formula & symmetry & case & functional & calculated VBM–CBM gap [eV] & experiment \\
\hline
orthorhombic MoPt$_{3}$ & No. 47 & - & PBEsol+DMFT & 0.00 & - \\
hexagonal CdZnSSe & No. 186 & -2% biaxial strain in the (10-10) plane & HSE06 & 2.27 & Cd0.5Zn0.5S0.5Se0.5 (wurtzite, P63mc): band gap 2.43 eV (film, 300 K, optical transmission) \\